formula & symmetry & case & theory & remark & result & measured \\
\hline
FeSrNS$_{2}$ & #123 & - & PBE & - & net magnetic moment 0.3 μB per atom & - \\
LaHf3Bi5 & P-62m & at 1.5 GPa & PBE & - & lattice constant a 9.526 Å; lattice constant c 4.495 Å; density 8.082 g/cm³; mean distance to the nearest neighbour 2.857 Å; shortest distance from Hf to its first shell of neighbours 2.794 Å; longest distance from Hf to its first shell of neighbours 2.857 Å & - \\
rhombohedral Bi2Se3 & R-3m & - & PBE+D3(BJ) & - & calculated band gap 0.2 eV & band gap 0.2 eV (trigonal layered, optical measurement) \\
PbCsBr$_{3}$ & #221 & on the lattice of CsPbI3 & PBE0@PBE & - & calculated band gap 3.6 eV & - \\
Co4NiSi10 & Immm & - & r²SCAN & - & volume 13 Å³ per atom & - \\
Ba6SiGeO10 & I-42m & +1% biaxial strain in the (110) plane, other dimensions held & r²SCAN & doubtful & mean electron effective mass 0.54 electron masses & - \\
ordered Ba$_{0.5}$Sr$_{0.5}$In$_{3}$ & #225 & - & PBE & doubtful & density of states within about 0.2 eV of the Fermi level 0.578 states/eV per atom & - \\
ordered W$_{0.5}$Mo$_{0.5}$O$_{3}$ & #99 & +2.4% biaxial strain in the (001) plane & PBE & - & lattice constant a 5.459 Å; lattice constant c 3.970 Å; density 5.275 g/cm³; mean distance to the nearest neighbour 1.846 Å; shortest distance from Mo to its first shell of neighbours 1.723 Å; longest distance from Mo to its first shell of neighbours 1.941 Å & - \\
HgNi$_{4}$Ge & #187 & - & PET-OMat-S (machine-learned potential) & - & volume 13 Å³ per atom & - \\
ZnK₃H₅ & I4/mcm & - & AM05 & - & calculated smallest direct gap 3.651 eV & - \\
Al3As2Sb & Imm2 & - & PBE & - & volume 26 Å³ per atom & - \\
YGa$_{2}$B$_{3}$N$_{6}$ & #156 & - & HSE06 & - & calculated smallest direct gap 2.204 eV & - \\
Rh$_{3}$Ru$_{7}$ & #187 & +1.5% shear strain between [1-100] and [0001] & PBEsol & - & density of states within about 0.2 eV of the Fermi level 0.975 states/eV per atom; energy relative to the unstrained cell 1.345 meV/atom; shear stress 2.134 GPa & - \\
Ti2MoN3 & Immm & - & PBE & - & lattice constant a 2.990 Å; lattice constant b 4.271 Å; lattice constant c 9.160 Å; density 6.633 g/cm³; mean distance to the nearest neighbour 2.109 Å & - \\
VLiNBr & #187 & - & PBE+D3(BJ) & - & lattice constant a 3.017 Å; lattice constant c 12.58 Å; density 5.084 g/cm³; mean distance to the nearest neighbour 2.194 Å; shortest distance from V to its first shell of neighbours 2.103 Å; longest distance from V to its first shell of neighbours 2.520 Å & - \\
NbRuSr$_{2}$O$_{6}$ & #123 & +2% uniaxial strain along [001] & SevenNet-0 (machine-learned potential) & - & energy relative to the unstrained cell 3.028 meV/atom; uniaxial stress, positive in tension 3.639 GPa & - \\
SnAl$_{2}$PbO$_{6}$ & #146 & - & PBE & - & volume 11 Å³ per atom & - \\
AlBP$_{2}$ & #160 & - & r²SCAN & - & lowest optical phonon at the zone centre (negative if imaginary) 146.4 cm⁻¹ & - \\
CrTe & #225 & - & PET-OMat-S (machine-learned potential) & - & longitudinal speed of sound in a polycrystal 3.859 km/s; transverse speed of sound in a polycrystal 2.027 km/s; elastic Debye temperature 235.6 K & - \\
Hg$_{2}$AsCl & #160 & - & LDA & without LO-TO splitting & highest zone-center phonon frequency 198 cm⁻¹ & - \\
RbAu4Al6 & P-6m2 & - & PET-OMat-S (machine-learned potential) & - & bulk modulus 81 GPa & - \\
Al$_{2}$GaAs$_{3}$ & #44 & - & PET-OMat-S (machine-learned potential) & without LO-TO splitting & highest zone-center phonon frequency 349 cm⁻¹ & - \\
CsCl-type LiPd & - & - & PET-OMat-S (machine-learned potential) & - & volume 13 Å³ per atom & volume 13.31 Å³/atom (diffraction) \\
Ta$_{2}$CaO$_{6}$ & #225 & - & r²SCAN & - & Poisson's ratio (Hill average) 0.276; longitudinal speed of sound in a polycrystal 7.493 km/s; transverse speed of sound in a polycrystal 4.167 km/s; elastic Debye temperature 579.3 K & - \\